Calculated properties

wurtzite silicon carbide by PET-OMat-S (machine-learned potential) => formation energy from the elements -0.26 eV/atom [experiment: SiC (phase not stated): formation enthalpy = -67 kJ/mol (298 K)]
TaSbS5 (space group I4mm) by PBE => formation energy from the elements -0.04 eV/atom
ordered ReS1.25Se0.75 (space group Cm) by PBE => calculated E_gap 0.00 eV
antimony oxysulfide, two-dimensional crystal, uniaxial ΔL/L_0 = +1.2% along the in-plane direction orthogonal to a shortest lattice vector by r²SCAN => lattice constant a 4.053 angstrom, b lattice parameter 10.35 angstrom, mean NN distance 2.275 angstrom, out-of-plane distance between the outermost atoms 3.070 angstrom, shortest bond length from S to its first coordination sphere 2.416 angstrom, distance from sulfur to the furthest atom in its first coordination sphere 2.726 angstrom
ordered GaP0.25As0.75 (space group R3m), -4.5% [0001] uniaxial strain, lateral dimensions fixed by PBEsol => calculated minimum direct energy gap 0.375 eV [experiment: GaP0.25As0.75 (alloy, F-43m): band gap = 1.72 eV (film, photoluminescence)]
MnRuAs (space group P-62m) by LDA => magnetization M 1.30 μB per atom [experiment: saturation moment per atom = 1.3 μB (Fe2P type)]
niobium arsenide (space group I41md), +3% [100] uniaxial strain, lateral dimensions fixed by PBEsol (remark: without LO-TO splitting) => maximum zone-center phonon frequency (no LO-TO splitting) 256 cm-1 [experiment: unstrained NbAs (non-centrosymmetric body-centred tetragonal (NbAs type), I41md): highest zone-centre phonon = 268.2 cm⁻¹ (single crystal, 300 K, polarized micro-Raman)]
β-silicon nitride (space group P63/m), -1.2% biaxial strain parallel to (0001) by PBEsol => strain perpendicular to the (0001) plane 0.549 %